{"compound": "Al3Sc2YN6", "space_group": "Cm, no. 8", "method": "r2SCAN", "hole effective mass m_h* harmonically averaged over directions [mₑ]": 0.833, "energy of mixing ΔE_mix (reference states: YSc5N6 and YAl5N6, both in space group C2/m) [meV atom⁻¹]": 103.8}
{"compound": "CoYC2", "space_group": "Amm2, no. 38", "system": "(010) surface plane, d_slab = 11.3 Å", "method": "revPBE", "remark": "doubtful: it includes the strain energy of another functional's geometry", "surface energy per unit area [J/m^2]": 2.15}
{"compound": "AlGa2NP2", "space_group": "Cm, no. 8", "method": "PBE0@PBE", "theoretical VBM–CBM gap [eV]": 1.78}
{"compound": "ordered Cs0.25K0.75Cl0.5I0.5", "space_group": "I4/mmm, no. 139", "method": "PET-OMAD-S (machine-learned potential)", "Voigt–Reuss–Hill shear modulus [GPa]": 6.60, "Young's modulus E in the Hill approximation [GPa]": 17.24, "ω_max(Γ) of the simulation cell [cm-1]": 147.8, "polycrystalline Poisson's ratio ν (Hill average)": 0.306, "longitudinal sound velocity v_l (polycrystalline) [km/s]": 2.824, "S-wave velocity of the polycrystalline material [km/s]": 1.494}
{"compound": "marcasite-type FeSe2", "space_group": "Pnnm, no. 58", "system": "Co-for-Fe substitution (Co(Fe)), 1 out of 8", "method": "PBEsol", "ΔE_sub [eV]": 0.34}
{"compound": "ZrHfCN", "space_group": "R3m, no. 160", "system": "Ti-for-Zr substitution (Ti(Zr)), 1 out of 7", "method": "r2SCAN", "lattice parameter a [Å]": 3.245, "c [Å]": 15.95, "average distance from the impurity site to the 6 nearest atoms [Å]": 2.273, "relative change in volume per atom [%]": -1.359}
{"compound": "Mg2Cd2HgTe5", "space_group": "R3m", "system": "Sb substituting for Cd (site 1 of 2), 16.7% Sb", "method": "PBEsol", "lattice parameter a [Å]": 4.629, "c [Å]": 56.29, "average distance from the impurity site to the 4 nearest atoms [Å]": 3.020, "relative change in volume per atom [%]": 1.779}
{"compound": "Ti4CN3", "space_group": "R-3m, no. 166", "system": "(11-20) surface plane, d_slab = 7.5 Å", "method": "PET-OMAD-S (machine-learned potential)", "surface energy per unit area [J/m^2]": 3.26}
{"compound": "ordered W0.5Mo0.5S2", "system": "sheet", "method": "PBE", "electron affinity (EA) [eV]": 5.67}
{"compound": "TaAs2", "space_group": "C2/m, no. 12", "system": "(100) surface plane, d_slab = 4.1 Å", "method": "PET-OMAD-S (machine-learned potential)", "surface energy per unit area [J/m^2]": 1.17}
{"compound": "WSSe", "space_group": "Pm, no. 6", "system": "sheet, 1 layer thick", "method": "PBE+D3(BJ)", "E_f [eV atom⁻¹]": -0.63}
{"compound": "Li3Sb", "space_group": "Pm-3m, no. 221", "system": "(111) surface plane, d_slab = 7.1 Å", "method": "LDA", "⟨d_NN⟩ [Å]": 2.825, "slab thickness between the outermost nuclei [Å]": 4.605, "shortest interatomic distance d_min [Å]": 2.810}
{"compound": "HfSe2", "system": "sheet", "method": "HSE06", "E_vac − E_VBM [eV]": 5.96}
{"compound": "In2SbBi", "system": "(11-20) film, ~7 Å thick ({110} of the parent cubic lattice), outermost Bi replaced by As", "method": "rSCAN", "E_vac − E_VBM [eV]": 4.96}
{"compound": "Al2GaP2N", "space_group": "Imm2, no. 44", "system": "(100) surface plane, d_slab = 3.6 Å", "method": "PBE0@PBE", "theoretical VBM–CBM gap [eV]": 2.88}
{"compound": "Ge2NBr", "space_group": "Pmn21", "system": "sheet, 2 layers", "method": "LDA", "remark": "doubtful", "hole effective mass m_h* harmonically averaged over directions [mₑ]": 0.480}
{"compound": "ordered Ta0.5Nb0.5Se4", "space_group": "P422, no. 89", "method": "PBE", "lattice parameter a [Å]": 5.987, "c [Å]": 6.473, "ρ [g/cm3]": 6.482, "⟨d_NN⟩ [Å]": 2.597, "shortest interatomic distance d_min [Å]": 2.574}
{"compound": "rutile ZnF2", "system": "(001) surface plane, d_slab = 6.3 Å", "method": "r2SCAN", "electron affinity (EA) [eV]": 3.79}
{"compound": "Sn2Hf", "system": "(0001) film, thickness t ≈ 13 Å", "method": "PBEsol", "vacuum work function [eV]": 3.93}
{"compound": "MnNa5O4", "space_group": "Pmn21, no. 31", "method": "TPSS", "largest on-site spin moment [μB]": 3.422}
{"compound": "GeTe", "system": "(11-20) film, about 10 Å thick, with cadmium in place of the outermost germanium", "method": "PBEsol", "⟨d_NN⟩ [Å]": 2.804, "thickness between the outermost atoms [Å]": 8.567, "distance from a substituted site to the nearest host atom in the film [Å]": 2.841}
{"compound": "NbPS", "space_group": "Immm, no. 71", "system": "(001) surface plane, d_slab = 5.9 Å", "method": "PBE", "surface energy per unit area [J/m^2]": 1.41}
{"compound": "ScInO3", "space_group": "R3c", "system": "(11-20) surface, 8.1 Å film", "method": "HSE03", "E_vac − E_VBM [eV]": 7.35}
{"compound": "hexagonal VB2", "method": "PBE", "volume [Å^3/atom]": 7.9, "experiment": "volume = 7.82 Å³/atom (diffraction)"}